According to rSCAN, fluorite titanium dioxide has an atomic volume of 9.2 Å³/atom. In experiments on TiO2 (P42/mnm), the volume is 10.39 Å³/atom (diffraction). At the PBE+D3 level, Ga3AlP3As [Cm] (+1% biaxial strain in the (001) plane) shows an effective mass of electrons of 0.11 m₀. According to mBJ, B3N2P [Cm] has a hole eff. mass (directional harmonic avg.) of 0.553 m₀. At the DFT-LDA level, ZrCl [R-3m] shows an atomic volume of 21.1 Å³/atom. As measured, ZrCl (R-3m) has a volume of 22.37 Å³/atom (diffraction). At the PET-OMAD-S (machine-learned potential) level, Ta5Pt3Si8 [Pm] (+2.25% biaxial strain in the (001) plane) shows a strain energy of 8.618 meV atom⁻¹ and an average of the two in-plane principal stresses (tension taken as positive) of 3.870 GPa. According to DFT (PBE), Ba3SrO4 [Pm-3m] has a polycrystalline Poisson's ratio ν (Hill average) of 0.273, a polycrystalline longitudinal sound velocity of 4.677 km/s, a transverse elastic wave velocity in the polycrystal of 2.615 km/s and a θD from elastic constants of 315.5 K. At the PW91 level, Ga3AlIn2N6 [P31m] (-1.5% uniaxial strain along [1-100]) shows a hole eff. mass (directional harmonic avg.) of 0.386 m₀. At the rev-vdW-DF2 level, FeBN2 [P-3m1] (at 2 GPa) shows a density of states within about 0.2 eV of the Fermi energy of 0.448 states/eV per atom. According to DFT (PBE), BSbO4 [P6422] has a min. optical phonon freq. at Γ (imag. as negative) of -144.2 1/cm, a direction-averaged optical dielectric constant of 3.507, a n_avg (long-wavelength limit, mean over directions) of 1.873 and a ne − no of 0.086. At the DFT (PBEsol) level, t-zirconia (+2% uniaxial strain along [100], other dimensions held) (remark: without LO-TO splitting) shows a highest optical phonon frequency at Γ of 630 1/cm. As measured, unstrained ZrO2 (tetragonal, P42/nmc) has a highest zone-centre phonon of 648 cm⁻¹ (powder, Raman spectroscopy). At the HSE06@PBE level, Ga3AlP4 [P3m1] (+2% uniaxial strain along [0001], other dimensions held) shows a theoretical bandgap of 2.08 eV. At the HSE06@PBE level, Hf3Si3N8 [C2] shows a theoretical minimum direct band gap of 3.079 eV. According to DFT (PBE), MgCdZn2Te4 [Pm] (-0.75% biaxial strain in the (001) plane) has a longest center-to-vertex distance in the Zn coordination polyhedron of 2.693 Å and a strain perpendicular to the (001) plane of 0.599 %. At the DFT (PBE) level, a sheet of GeWTe3 (remark: doubtful: the gap is so narrow that the bands may be crossed or inverted) shows a theoretical bandgap of 0.13 eV. At the DFT (PBEsol) level, TaNbSb2 [Imm2] shows a VRH shear modulus G of 63.43 GPa, a modulus of elasticity (Hill average) of 165.8 GPa, a polycrystalline Poisson's ratio ν (Hill average) of 0.307, a polycrystalline longitudinal sound velocity of 4.684 km/s, a transverse elastic wave velocity in the polycrystal of 2.472 km/s and a θD from elastic constants of 299.7 K. According to SevenNet-l3i5 (machine-learned potential), W6AlSi [Pm-3] has an atomic volume of 15.7 Å³/atom.